formula, space group, case, theory, remark, V/N [Å^3/atom], experimental value
InGa5As3Sb3, P3m1, -, PBEsol, -, 27, -
PdPtGe2S4Se2, Cm, -, r2SCAN+rVV10, -, 23, -
B2 NiMn, Pm-3m, -, MACE-MPA-0 (machine-learned potential), -, 13, volume = 13.23 Å³/atom (diffraction)
MgB2F8, C2/m, -, vdW-DF2, -, 12, -
ditantalum pentoxide, C2/m, +1% biaxial strain in the (100) plane, PBEsol, -, 18, unstrained Ta2O5 (Pmmm): volume = 12.73 Å³/atom (diffraction)
Co3Al, Fm-3m, -, HSE06, -, 12, -
Ga5Sn, Cmmm, -, HSE06, doubtful: it relaxed to a cell whose proportions differ from the given one's by over 8%, 20, -
KLiGa2S4, I-4, -, PET-OMAD-S (machine-learned potential), -, 22, -
Ag2HgSiSe2Te2, Fmm2, -, LDA, -, 27, -
KAlSbH, R3m, +2% biaxial strain in the (0001) plane, PET-OMat-S (machine-learned potential), -, 28, -
SrAgSn3, I4mm, -, MACE-MPA-0 (machine-learned potential), -, 29, -
YAg5As, P4/mmm, -, r²SCAN, -, 21, -
LaCoRh, Imma, -, r²SCAN, not the ground state, 18, -
AgHg2BTe4, I-4, -, PET-OMat-S (machine-learned potential), -, 31, -
Au4SnSb, P4/mmm, -, PBEsol, -, 20, -
WMo3S6Te2, P3m1, +2.4% biaxial strain in the (0001) plane, r2SCAN+rVV10, -, 21, -
In4As2NP, Cm, -, LDA, -, 23, -
MgCdSSe, P3m1, at 4 GPa, r²SCAN, -, 24, -
SiCO2Cl, C2/m, -, PBEsol, -, 21, -
LiNbO3-type zinc tin trioxide, -, -, r2SCAN+D3(BJ), -, 11, -
TiNbWAl, I-4m2, -, r²SCAN, -, 16, -
ZrIr2Zn, P4/mmm, -, LAK, -, 16, -
MgSnTe2, R-3m, -, r2SCAN+rVV10, -, 29, -
barium triselenide, Cmcm, -, PET-OMat-S+D3(BJ) (machine-learned potential), -, 33, BaSe3 (P-421m): volume = 28.15 Å³/atom (diffraction)